Within DFT-PBE, C2 Mo1 Si1 [P$\bar{4}$m2] is found to have a DOS within ~0.2 eV of E$_F$ of 0.697 states/eV per atom, an average electron speed at the Fermi level of 3.727 10⁵ m/s, a Drude ħω_p (rms average over x, y and z) of 5.280 eV, an intraband plasma energy for polarisation parallel to the basal plane of 5.518 eV, an ω$_p$ ∥ c of 4.771 eV and a direction-averaged ρλ of 8.147 10⁻¹⁶ Ω m².

C2 Ge1 Hg1 Zr4 [P$\bar{6}$m2] was studied in PET-MAD-S 1.6 (machine-learned potential) (remark: without LO-TO splitting), where its ω$_{max}$(Γ) equals 547 cm^-1.

Within DFT-PBE, anatase TiO2 [I41/amd] (remark: without LO-TO splitting) is found to have an ω$_{max}$(Γ) of 603 cm^-1. Experiment gives TiO2 (I41/amd) a highest zone-centre phonon of 639 cm⁻¹ (anatase, powder, Raman).

Within DFT (r2SCAN), Ge1 Si1 Ti2 [P$\bar{6}$m2] (-0.8% biaxial strain in the (0001) plane) is found to have a frequency of the lowest Γ-point optical mode (negative values denote imaginary frequencies) of 185.1 cm^-1.

Hf2 Se8 Ti1 Zr1 [P$\bar{3}$m1] (-2.4% biaxial strain in the (0001) plane) was studied in r²SCAN+D3(BJ), where its strain component in the direction normal to (0001) equals 1.068 %.

CoPb2TeO6 [Fm-3m] (+1% biaxial strain in the (001) plane) was studied in PET-OMat-S (machine-learned potential) (remark: not the ground state), where its energy difference ΔE with respect to the unstrained lattice equals 1.096 meV atom⁻¹ and its avg. in-plane stress (+ = tension) equals 1.386 GPa.

Within DFT-PBE, SnGeSi2O8 [Cmmm] is found to have a lattice parameter along the a axis of 6.218 Å, a unit-cell parameter b of 6.370 Å, a unit-cell edge length c of 5.796 Å, a mass density of 5.432 g cm⁻³, an average nearest-neighbor distance of 1.845 Å and a shortest bond length from Sn to its first coordination sphere of 2.013 Å.

h-BN [P6$_3$/mmc] (-1% biaxial strain in the (0001) plane) was studied in DFT (LDA) (remark: doubtful), where its harmonic mean of the directional hole effective masses equals 0.887 mₑ.

Within DFT-PBEsol, ZrTiO4 [Cmmm] is found to have a calculated electronic band gap of 2.14 eV. Experimentally, ZrTiO4 (alloy, Pbcn) has a band gap of 3.65 eV (diffuse reflectance at room temperature).

Within PBE+U, Fe1 Mn4 O8 Zn1 [F$\bar{4}$3m] is found to have a formation enthalpy of -1.89 eV per atom.

Ag1 Br4 Cu3 [P$\bar{4}$3m] (-1% biaxial strain in the (001) plane) was studied in DFT-PBE, where its calculated electronic band gap equals 0.39 eV.

Ag [Fm-3m] was studied in DFT-PBEsol, where its average electron speed at the Fermi level equals 14.14 10⁵ m/s.

PbCl2 [Fm-3m] (+3% uniaxial strain along [110]) was studied in DFT-PBEsol, where its energy difference ΔE with respect to the unstrained lattice equals 2.172 meV atom⁻¹ and its applied uniaxial stress (σ > 0 for tension) equals 0.857 GPa.

Within DFT (r2SCAN), Ir1 Mo1 O5 [Pmma] (+1.2% shear strain between [001] and [010]) is found to have a DOS within ~0.4 eV of E$_F$ of 0.344 states/eV per atom, an energy difference ΔE with respect to the unstrained lattice of 0.340 meV atom⁻¹ and a τ$_{shear}$ of 0.821 GPa.

Cd1 F3 Rb1 [Pm$\bar{3}$m] (on the lattice of CsCdF3) was studied in GW (G0W0 from PBE), where its calculated smallest direct gap equals 7.133 eV.

ZnSiN2 [R3m] was studied in DFT-PBEsol, where its K$_0$ equals 185 GPa.

Cr1 Mo2 N6 Ti3 [P3m1] (on the lattice of Hf3Mo2CrN6) was studied in PW91, where its magnetization M equals 0.18 μB/atom.

Within DFT-PBE, ZrMoN2 [P-3m1] (+2% uniaxial strain along [1-100], other dimensions held) is found to have a calculated electronic band gap of 0.00 eV.

Within DFT (r2SCAN), Ag2 Al1 Mg1 [Fm$\bar{3}$m] is found to have a calculated electronic band gap of 0.00 eV.

Within DFT-PBEsol, Pt4GeSi [P-6] is found to have a mass density of 16.48 g cm⁻³, an average nearest-neighbor distance of 2.464 Å, a lattice parameter along the a axis of 6.586 Å, a unit-cell edge length c of 7.090 Å and an average distance from the Pt site to its first coordination shell of 2.699 Å.

Within DFT-PBEsol, As1 Ru1 Sb1 [Pmn2$_1$] is found to have a K$_0$ of 148 GPa.

Ru1 Ti1 [R$\bar{3}$m] was studied in DFT-PBEsol, where its mass density equals 8.505 g cm⁻³, its average nearest-neighbor distance equals 2.599 Å, its lattice parameter along the a axis equals 2.910 Å, its unit-cell edge length c equals 11.90 Å and its ⟨d$_{NN}$⟩ (Ti site, 12-fold coordination) equals 2.754 Å.

H2 Ti1 Zr1 [Pm] was studied in DFT-PBE, where its lattice parameter along the a axis equals 5.722 Å, its unit-cell parameter b equals 3.124 Å, its unit-cell edge length c equals 7.819 Å, its mass density equals 5.049 g cm⁻³, its average nearest-neighbor distance equals 1.924 Å and its lattice parameter β (conventional cell) equals 95.14 degrees.

Co4SiGe3 [Cm] was studied in MACE-MPA-0 (machine-learned potential), where its volume per atom equals 12.9 A^3/atom.

C2 Si1 Zr1 [R3m] (on the lattice of TiSiC2) was studied in DFT (r2SCAN), where its electron effective mass m* equals 0.48 mₑ.

W [Im-3m] was studied in DFT-PBEsol, where its DOS within ~0.2 eV of E$_F$ equals 0.450 states/eV per atom and its average electron speed at the Fermi level equals 8.220 10⁵ m/s.

Within PET-OMat-S (machine-learned potential), Ga1 In1 N3 Y1 [C2/m] is found to have a volume per atom of 12.7 A^3/atom.

Within DFT (LDA), Ga4 In1 P5 [R3m] is found to have a formation enthalpy of -0.35 eV per atom.

Within PW91, Ba1 Ca1 Mn2 O6 [P4/mmm] (remark: not the ground state) is found to have a calculated electronic band gap of 0.00 eV.

Within EAM (force field), PtAgCuAl [F-43m] is found to have an elastic stiffness coefficient c$_{11}$ of 29.54 GPa, an elastic stiffness coefficient c$_{12}$ of 91.18 GPa and an elastic stiffness coefficient c$_{44}$ of 41.35 GPa.

Within SevenNet-0 (machine-learned potential), Ge1 Si7 Sn4 [Cm] is found to have a formation enthalpy of 0.14 eV per atom.

Ga1 In1 N2 [P3m1] (at 6 GPa) was studied in DFT (LDA), where its calculated electronic band gap equals 0.41 eV. Experiment gives In0.5Ga0.5N (alloy, wurtzite, P63mc) a band gap of 1.75 eV (film, 295 K, optical absorption).